First-principles data

Within MS-PBEl, Ge1 Si2 Sn1 [Cc] (-1% uniaxial strain along [001]) is found to have a volume of 24.0 Å³ per atom.
C4 Si2 Ta1 W1 [P3m1] was studied in rev-vdW-DF2, where its volume equals 11.9 Å³ per atom.
CaGaH5 [P21] was studied in DFT-PBEsol, where its volume equals 10.1 Å³ per atom.
N1 Nb2 Ti1 [P4/nmm] was studied in hybrid DFT (HSE06), where its volume equals 13.9 Å³ per atom.
Within vdW-DF3-opt1, Ir1 Sn8 Zn3 [Pm3̄m] is found to have a volume of 23.6 Å³ per atom.
Cd1 F6 He2 Ti1 [Fm3̄m] was studied in r2SCAN+D3(BJ), where its volume equals 13.6 Å³ per atom.
Within optPBE-vdW, Al1 B2 Ga1 O7 Sr1 [R3] is found to have a volume of 14.7 Å³ per atom.
Au1 Ir4 Pd1 Zn6 [I4/mmm] (+2% uniaxial strain along [001]) was studied in HSEsol, where its volume equals 13.7 Å³ per atom.
Al2 Ru3 Si1 [Cmmm] was studied in DFT-PBEsol, where its volume equals 12.8 Å³ per atom.
zinc-blende ZnS [F-43m] was studied in SevenNet-0+D3(BJ) (machine-learned potential), where its volume equals 19.5 Å³ per atom. Experimentally, it has a volume of 19.84 Å³/atom (diffraction).
Ag1 Pt1 Ti1 [P4/nmm] was studied in DFT-PBEsol, where its volume equals 15.9 Å³ per atom.
Within DFT-PBEsol, Cl1 Cs1 O6 Ti1 [P312] is found to have a volume of 15.2 Å³ per atom.
Within DFT (r2SCAN), Au6 Se6 Te1 [R3̄m] is found to have a volume of 23.7 Å³ per atom.
Y4GaN5 [Immm] was studied in SevenNet-0 (machine-learned potential), where its volume equals 13.9 Å³ per atom.
Within MACE-MPA-0 (machine-learned potential), C2 Sc3 [P3̄m1] is found to have a volume of 15.9 Å³ per atom.
ThNF [R-3m] was studied in SevenNet-0 (machine-learned potential), where its volume equals 15.8 Å³ per atom.